r2SCAN run on BeCl3IK2 [P21] finished: density = 2.44 g/cc, decomposition energy (negative if stable) = 26 meV per atom, cohesive energy Ec = 3.36 eV atom⁻¹
r2SCAN run on NbO3Rb [I4/m] finished: V/N = 18.6 A^3/atom; vs expt.: NbO3Rb (P-1): volume 17.27 Å³/atom (diffraction)
r2SCAN+U run on B2CoO4 [Pc] finished: density = 4.06 g/cc, decomposition energy (negative if stable) = 53 meV per atom
PBE run on Y2MnTe4 [Fd-3m] finished: ΔEf = -1.04 eV atom⁻¹